DFT results

orthorhombic GaNbO4 (space group Pnc2, no. 30) was studied in LDA (remark: doubtful), where its mean electron effective mass equals 1.42 electron masses.
orthorhombic CuSr (space group Cmcm, no. 63) was studied in r2SCAN, where its lattice constant a equals 4.456 Å, its lattice constant b equals 11.61 Å, its lattice constant c equals 4.373 Å, its density equals 4.440 g/cm³ and its mean distance to the nearest neighbour equals 2.811 Å.
Within PBEsol, trigonal HfOZr (space group P3m1, no. 156) (applied [0001]–[1-100] shear of +1.2%) is found to have a density of states within about 0.2 eV of the Fermi level of 0.294 states/eV per atom, a mean Fermi velocity of 5.164 10⁵ m/s, a Drude plasma energy (mean over directions) of 4.048 eV, a resistivity times mean free path, ρλ (mean over directions) of 18.04 10⁻¹⁶ Ω m², an energy relative to the unstrained cell of 0.703 meV/atom and a shear stress of 1.214 GPa.
CsRbLiInH6 (space group P3m1) was studied in PBEsol, where its static dielectric constant equals 11.
orthorhombic Al2B2InN5 (space group Imm2, no. 44) (+3% uniaxial deformation along [001]) was studied in HSE06, where its calculated smallest direct gap equals 3.340 eV, its energy relative to the unstrained cell equals 9.486 meV/atom and its uniaxial stress, positive in tension equals 11.38 GPa.
Within HSE06, Ruddlesden-Popper MnO4Sr2 (+2.4% biaxial strain parallel to (100)) (remark: not the ground state) is found to have a volume of 13 Å³ per atom. Experiment gives unstrained MnO4Sr2 (I4/mmm) a volume of 12.80 Å³/atom (diffraction).
SbAsS2F2 (space group Pmn21) was studied in HSE06+D3(BJ), where its mean electron effective mass equals 0.46 electron masses.
chalcopyrite BeN2Si (space group I-42d, no. 122) (-0.75% biaxial strain parallel to (100)) was studied in HSE06, where its calculated band gap equals 4.8 eV.
trigonal S2SeTeZr2 (space group P3m1, no. 156) was studied in r2SCAN+D3(BJ), where its volume equals 25 Å³ per atom.
Within r2SCAN+rVV10, Zn3ScS4 (space group Cmmm) is found to have a density of states within about 0.2 eV of the Fermi level of 0.332 states/eV per atom.
Within HSE06+D3, Zr3S2Se4 (space group R3) (at 0.5 GPa) is found to have a calculated smallest direct gap of 1.825 eV.
Within PBEsol, tetragonal AuNiSn (space group I4/mmm, no. 139) (-1.5% uniaxial deformation along [100]) is found to have a lowest optical phonon at the zone centre (negative if imaginary) of 60.57 cm⁻¹.
HfTiMoNi (space group P4mm) (on the lattice of HfTiMoPd) was studied in PBEsol, where its calculated band gap equals 0.0 eV.
trigonal AsIn2N (space group P3m1, no. 156) (+3% biaxial strain parallel to (10-10)) was studied in PBEsol, where its electron-phonon coupling constant λ equals 0.356 and its electrons' mean free path at 300 K equals 8.285 nm.
α-AuTi (ε = +2.4% along [001], all other strain components zero) was studied in rMS-RPBEl, where its density of states within about 0.2 eV of the Fermi level equals 0.525 states/eV per atom, its mean Fermi velocity equals 4.319 10⁵ m/s, its energy relative to the unstrained cell equals 5.636 meV/atom and its uniaxial stress, positive in tension equals 4.541 GPa.
Within LDA, tetragonal AgTi4Zn (space group P4/mmm, no. 123) is found to have a density of states within about 0.2 eV of the Fermi level of 0.813 states/eV per atom.
hexagonal Fe3PbSn2 (space group P6/mmm, no. 191) was studied in HSE12s (remark: not the ground state), where its calculated band gap equals 0.0 eV.
Within PBEsol, tetragonal Mn2PtW (space group P4/mmm, no. 123) (remark: without LO-TO splitting) is found to have a highest zone-center phonon frequency of 267 cm⁻¹.
Within MS-PBEl, Ba4Sc4AsP3 (space group I4mm) (remark: doubtful: it includes the strain energy of another functional's geometry) is found to have an energy of mixing from BaScAs and BaScP in the P4/nmm structure of 1.283 meV/atom.
Within HSE06, monoclinic Al5Ga (space group C2, no. 5) is found to have a volume of 23 Å³ per atom.
Within HSE06, tetragonal Au3Hf2Mg (space group P4/mmm, no. 123) (under 2.5 GPa pressure) is found to have a calculated band gap of 0.0 eV.
Zr2AuZn (space group Pmmm) was studied in PET-OMat-S (machine-learned potential), where its shear modulus (Hill average) equals 38.63 GPa, its Young's modulus (Hill average) equals 103.8 GPa, its Poisson's ratio (Hill average) equals 0.343, its longitudinal speed of sound in a polycrystal equals 4.101 km/s, its transverse speed of sound in a polycrystal equals 2.006 km/s and its elastic Debye temperature equals 250.4 K.
tetragonal Se2Zr3 (space group I4/mmm, no. 139) was studied in rVV10, where its bulk modulus equals 62 GPa.
Within CHGNet 0.3.0 (machine-learned potential), D1a Ni4W (-1% uniaxial deformation along [100]) (remark: without LO-TO splitting) is found to have a highest zone-center phonon frequency of 218 cm⁻¹.